Comparing methods with experiment: Grüneisen parameter at 300 K

### Fe2SiO4 spinel
| source | value | notes |
|---|---|---|
| expt. | 1.29 | spinel, thermal gamma from thermochemical data |
| r²SCAN+U, quasi-harmonic to first order | 1.28 | calculated |

### α-Al2O3 (R-3c)
| source | value | notes |
|---|---|---|
| expt. | 1.27 | α-Al2O3, 298 K |
| expt. | 1.32 | α |
| expt. | 1.34 | 300 K, from measured expansion |
| expt. | 1.279 | α-Al2O3 (trigonal), single crystal, 300 K, from Hill average bulk modulus, resonance |
| DFT-r2SCAN | 1.36 | calculated |
| a learned potential, quasi-harmonic to first order, on a structure that the potential relaxed and DFT didn't | 1.32 | calculated |
| r²SCAN, quasi-harmonic to first order | 1.36 | calculated |
| first-order quasi-harmonic phonons in HSE06 (with r²SCAN's k-mesh correction) | 1.35 | calculated |

### fcc Sr
| source | value | notes |
|---|---|---|
| expt. | 1 | - |
| expt. | 0.93 | - |
| DFT-r2SCAN | 1.02 | calculated |
| DFT-PBEsol | 1.033 | calculated |
| PET-OMAD-S (machine-learned potential) | 1.046 | calculated |
| DFT (LDA) | 0.971 | calculated |

### C-type Y2O3
| source | value | notes |
|---|---|---|
| expt. | 1.09 | bcc, high-temperature limit, thermal expansion data |
| expt. | 1.164 | cubic, polycrystal, 298 K, resonance |
| DFT-r2SCAN | 1.28 | calculated |
| r²SCAN, quasi-harmonic to first order | 1.27 | calculated |

### andalusite (Al2SiO5)
| source | value | notes |
|---|---|---|
| expt. | 1.283 | andalusite, 298 K |
| r²SCAN, quasi-harmonic to first order | 1.14 | calculated |

### antifluorite Mg2Sn
| source | value | notes |
|---|---|---|
| expt. | 1.27 | high-temperature value, thermal expansion |
| DFT-PBEsol | 1.383 | calculated |
| DFT-r2SCAN | 1.39 | calculated |
| PET-OMAD-S (machine-learned potential) | 1.438 | calculated |

### NaCl-type SrO
| source | value | notes |
|---|---|---|
| expt. | 1.733 | rock salt, 296 K, thermodynamic, from expansion, bulk modulus and heat capacity |
| expt. | 1.68 | rock-salt, thermodynamic, from thermal expansion, compressibility and specific heat |
| first-order quasi-harmonic phonons in HSE06 (with r²SCAN's k-mesh correction) | 1.64 | calculated |
| DFT-r2SCAN | 1.588 | calculated |
| DFT (LDA) | 1.558 | calculated |
| DFT-PBEsol | 1.639 | calculated |
| PET-OMAD-S (machine-learned potential) | 1.513 | calculated |
| DFT-PBE | 1.7 | calculated |
| r²SCAN, quasi-harmonic to first order | 1.58 | calculated |

### wurtzite BeO (P63mc)
| source | value | notes |
|---|---|---|
| expt. | 1.27 | - |
| r²SCAN, quasi-harmonic to first order | 1 | calculated |
| DFT-PBE | 0.983 | calculated |
| DFT-PBEsol | 0.91 | calculated |
| DFT-r2SCAN | 0.977 | calculated |
| PBEsol, quasi-harmonic to first order | 0.97 | calculated |
| PET-OMAD-S (machine-learned potential) | 0.995 | calculated |

### PbF2 (Fm-3m)
| source | value | notes |
|---|---|---|
| expt. | 0.8 | fluorite, low-temperature limit |
| expt. | 2.08 | fluorite, thermal expansion data |
| DFT-r2SCAN | 2.58 | calculated |
| DFT-PBE | 3.024 | calculated |
| DFT-PBEsol | 2.574 | calculated |
| PET-OMAD-S (machine-learned potential) | 3.127 | calculated |

### KI (Fm-3m)
| source | value | notes |
|---|---|---|
| expt. | 1.63 | 298 K, thermal expansion |
| expt. | 1.47 | 283 K |
| expt. | 1.61 | 3-layer polytype, from measured expansion and compressibility, Cv taken as 3R |
| expt. | 1.539 | rock salt, single crystal, 298 K, ultrasonic pulse |
| DFT-PBEsol | 1.577 | calculated |
| DFT-PBE | 1.648 | calculated |
| DFT (LDA) | 1.565 | calculated |
| PET-OMAD-S (machine-learned potential) | 1.454 | calculated |

### C40 CrSi2 (P6222)
| source | value | notes |
|---|---|---|
| expt. | 2 | 295 K, approximate |
| PET-OMAD-S (machine-learned potential) | 1.621 | calculated |
| DFT-r2SCAN | 1.65 | calculated |
| DFT-PBEsol | 1.646 | calculated |

### carobbiite (KF)
| source | value | notes |
|---|---|---|
| expt. | 1.45 | 298.15 K, thermodynamic |
| expt. | 1.48 | expansion |
| expt. | 1.52 | NaCl structure, from thermal data |
| PET-OMAD-S (machine-learned potential) | 1.713 | calculated |
| DFT-PBEsol | 1.587 | calculated |
| DFT-PBE | 1.623 | calculated |
| r²SCAN, quasi-harmonic to first order | 1.52 | calculated |
| DFT (LDA) | 1.515 | calculated |